compound  symmetry  theory  remark  volume [Å³/atom]  observed
orthorhombic beryllium cadmium oxide BeCd2O3  Cmc2_1  r2SCAN  -  12.1  -
tetragonal strontium calcium indium nitride Sr2Ca2In2N  I4_1/amd  r2SCAN  -  27.5  -
scrutinyite (lead dioxide)  -  BLYP+D3(BJ)  doubtful: it relaxed to a cell whose proportions differ from the given one's by over 8%  14.1  volume 13.49 Å³/atom (diffraction)
tetragonal Ti-Fe-Rh compound Ti3FeRh2  P4/mmm  PBEsol  -  13.8  -
tetragonal Ti-Mn-Fe compound Ti2MnFe  P4/mmm  r2SCAN  doubtful  13.3  -
orthorhombic MgCd3Te2Se2  Cmm2  HSE06  -  31.5  -
Co4PdNi2  Cm  PET-OMat-S (machine-learned potential)  -  11.6  -
monoclinic Ta-W-Mo compound Ta2WMo6  C2/m  PET-OMAD-S (machine-learned potential)  -  15.8  -
monoclinic carbon dioxide  C2  WC  -  9.2  CO2 (Pa-3): volume 14.82 Å³/atom (150 K, diffraction)
monoclinic La2Fe2SiGe3  Pm  r2SCAN  -  18.8  -
orthorhombic barium strontium tin oxide BaSr3Sn2O8  Amm2  PBEsol  -  15.2  -
Ba4CaF10  I4/m  PBEsol  -  18.0  -
tetragonal Ni-Ag-Zn compound NiAg2Zn5  I4/mmm  PBEsol  -  13.8  -
CoSi  R-3m  r2SCAN  -  10.5  -
monoclinic SrCa3Ir2Au2In8  Cm  PET-OMat-S (machine-learned potential)  -  24.2  -
cubic Be3Mn4Si3O12Se  P-43n  HISS  not the ground state  12.6  -